DFT results

| compound | symmetry | system | method | remark | result | lab value |
|---|---|---|---|---|---|---|
| PbCuAsS3 | Pmn2_1 | - | LAK | - | lattice constant a 7.743 Å; lattice constant b 8.400 Å; lattice constant c 9.211 Å | a = 7.636, b = 8.081, c = 8.747 Å (diffraction, on the paper's own axes) |
| olivine-type Cd2GeO4 | Pnma | - | BEEF-vdW | - | lattice constant a 11.420 Å; lattice constant b 6.721 Å; lattice constant c 5.305 Å | a = 11.12, b = 6.57, c = 5.19 Å (diffraction, on the paper's own axes) |
| chalcopyrite CdSnAs2 | - | - | PBE+D3 | - | lattice constant a 6.133 Å; lattice constant c 12.011 Å | a = 6.089, c = 11.925 Å (chalcopyrite, 298 K) |
| CeCo3B2 | P6/mmm | - | r²SCAN+D3 | - | formation energy -0.41 eV per atom | - |
| Co3S4 | Fd-3m | - | r²SCAN+D3 | - | volume 14.8 Å³ per atom | volume = 14.91 Å³/atom (diffraction) |
| Mn2Al3Si3O11(OH)3 | P21/m | - | r²SCAN+U | - | bulk modulus 143 GPa | - |
| scheelite LiYF4 | - | - | PBE+D3 | the highest polar mode's | TO phonon at Γ 434 cm⁻¹ | - |
| zinc-blende ZnS | - | - | PBE0 | without LO-TO splitting | highest zone-center phonon frequency 272 cm⁻¹ | highest zone-centre phonon = 278 cm⁻¹ (at 16 K, by Raman scattering) |
| CsYCdSe3 | Cmcm | on the r2SCAN+rVV10 structure | G0W0 and the Wannier-Mott model, for the lowest exciton, which may be dark or indirect | with the binding by the Wannier–Mott model | calculated optical gap 3.63 eV | optical gap = 2.54 eV (for light along the 11.1 Å axis, at an unstated temperature, by optical absorption, on a single crystal) |
| alpha-BeBr2 | - | - | PBE0 | - | formation energy -1.16 eV per atom | formation enthalpy = -353.7 kJ/mol (298 K) |
| NaCl-type LuN | - | - | r²SCAN+D4 | - | formation energy -2.14 eV per atom | formation enthalpy = -72.2 kcal/mol (NaCl type) |
| BiPS4 | Ibca | - | DFT-PBEsol | - | formation energy -0.33 eV per atom | - |
| GdVO4 | I41/amd | - | PBE+U | - | calculated band gap 3.02 eV | - |
| CoGa2O4 | Imma | - | DFT (LDA) | - | formation energy -1.78 eV per atom | - |
| cubic BaZrO3 | Pm-3m | - | r²SCAN+D4 | - | volume 14.8 Å³ per atom | volume = 14.73 Å³/atom (diffraction) |
| monoclinic double perovskite Sr2YbNbO6 | - | - | HSE06+D3 | - | formation energy -3.25 eV per atom | - |
| Hg7InS6Cl5 | P-1 | on the r2SCAN+rVV10 structure | LC-ωPBE | - | calculated least direct gap 7.49 eV | - |
| farringtonite Mg3(PO4)2 | - | - | r²SCAN+D4 | - | formation energy -2.90 eV per atom | formation enthalpy = -3780.7 kJ/mol, or -3.0142 eV/atom (298 K) |
| chalcopyrite ZnSiP2 | - | - | HSE06+D3 | - | calculated band gap 1.92 eV | band gap = 2.07 eV (chalcopyrite, 298 K, pseudodirect, possibly indirect) |
| cubic Laves phase LuFe2 | - | - | r²SCAN+D3 | - | spin moment of Lu 0.46 μB; spin moment of Fe 2.47 μB | ordered moment = 1.7 μB (for Fe, by neutron diffraction) |
| SnNb2O6 | C2/c | - | DFT-r2SCAN | - | volume 13.0 Å³ per atom | volume = 12.87 Å³/atom (diffraction) |
| LiH | Fm-3m | - | DFT-r2SCAN | without LO-TO splitting | highest zone-center phonon frequency 604 cm⁻¹ | highest zone-centre phonon = 592.4 cm⁻¹ |
| Sr2SnSe5 | P2_12_12 | - | BEEF-vdW | - | lattice constant a 12.334 Å; lattice constant b 16.976 Å; lattice constant c 8.806 Å | a = 12.028, b = 16.541, c = 8.611 Å (293 K, diffraction, on the paper's own axes) |
| Ca2AlTaO6 | P2_1/c | - | DFT-PBEsol | - | static dielectric constant 22.0 | Ca(Al0.5Ta0.5)O3 (alloy, perovskite, P21/c): static permittivity = 20 (ceramic, microwave frequency) |